First-principles data

With PBEsol+D3(BJ), we obtain for As2Mg2Sr in I4/mmm a V/N of 23 Å³ per atom.

Calculations on Ge4IrPt3Ti4 in P-43m with PET-OMAD-S (machine-learned potential) yield a V/N of 17 Å³ per atom.

With SevenNet-l3i5 (machine-learned potential), we obtain for BePbTe3Zn in Cc a V/N of 32 Å³ per atom.

Calculations on Pd4VW in P4/mmm with PBEsol yield a V/N of 14 Å³ per atom.

With PET-OMAD-S (machine-learned potential), we obtain for MgSSeSn in P-4m2 a V/N of 29 Å³ per atom.

With r2SCAN, we obtain for Ca2PtAuP2 in Amm2 a V/N of 20 Å³ per atom.

Calculations on hcp iridium in P6_3/mmc (under biaxial strain of +3.6% in the (11-20) plane) with PET-OMat-S (machine-learned potential) yield a V/N of 15 Å³ per atom. When unstrained Ir (Fm-3m) is measured, the volume is 14.15 Å³/atom (diffraction).

With HSE06, we obtain for LaZrNi2 in Amm2 a V/N of 19 Å³ per atom.

Calculations on AlGa4InSb6 in P3m1 (under uniaxial strain of -4.5% in the [11-20] direction) with HSE06 yield a V/N of 29 Å³ per atom.

Calculations on kesterite copper zinc tin sulphide (under uniaxial strain of -3% in the [001] direction) with r2SCAN yield a V/N of 20 Å³ per atom. In experiments on unstrained Cu2ZnSnS4 (I-4), the volume is 20.02 Å³/atom (293 K, diffraction).

With SCAN+rVV10, we obtain for AlGaP3Tl in P3m1 a V/N of 22 Å³ per atom.

With BEEF-vdW, we obtain for Ta2HfW5 in P-4m2 a V/N of 17 Å³ per atom.

With PBEsol, we obtain for AlGaOs in I4mm a V/N of 14 Å³ per atom.

Calculations on CrGe4 in Im-3m with AM05 yield a V/N of 18 Å³ per atom.

With PET-OMat-S (machine-learned potential), we obtain for Ni2CuIn in I-4m2 a V/N of 13 Å³ per atom.

Calculations on AgCu4Sr in F-43m with revTPSS yield a V/N of 16 Å³ per atom.

Calculations on IrRu2W in Ama2 with MACE-MPA-0 (machine-learned potential) yield a V/N of 15 Å³ per atom.

With HSEsol, we obtain for LaSc3 in P-6m2 a V/N of 27 Å³ per atom.

With r2SCAN, we obtain for ordered Mg0.5Zn0.5O in I4_1/amd (under biaxial strain of -2.25% in the (001) plane) a V/N of 9 Å³ per atom.

Calculations on YSc2 in R-3m with PBEsol yield a V/N of 26 Å³ per atom.

With r²SCAN+D3(BJ)-ATM+SOC, we obtain for ordered Cd0.6Mg0.4Se0.2Te0.8 in I-4m2 (P = 1 GPa) a V/N of 32 Å³ per atom.

With r2SCAN, we obtain for Cl6LiRu in P-1 a V/N of 22 Å³ per atom.

Calculations on AlMg4 in Immm with r2SCAN yield a V/N of 21 Å³ per atom.

Calculations on ordered W0.25Mo0.75 in Immm with mBEEF yield a V/N of 15 Å³ per atom.

With HSE06, we obtain for Hf3InZn2 in P4/mmm a V/N of 19 Å³ per atom.

With LDA, we obtain for ordered ZrSi0.5Ge0.5O4 in I-4m2 a V/N of 11 Å³ per atom.

Calculations on BrHILa in P6_3mc with PET-MAD-S 1.6+D3(BJ) (machine-learned potential) yield a V/N of 28 Å³ per atom.

Calculations on Hf2S4Br3Cl in P1 with HSE06+D3 yield a V/N of 26 Å³ per atom.

With LDA, we obtain for Ba2LuO6P in Fm-3m a V/N of 12 Å³ per atom.

With PBEsol, we obtain for AsBi3Nb3Ta in Pmm2 (under uniaxial strain of +1.2% in the [010] direction) a V/N of 21 Å³ per atom.

With PBEsol, we obtain for Se4SrY2 in Fd-3m a V/N of 31 Å³ per atom.

With PET-OMat-S (machine-learned potential), we obtain for Cu4Ni2Sb3Sn3 in R32 a V/N of 19 Å³ per atom.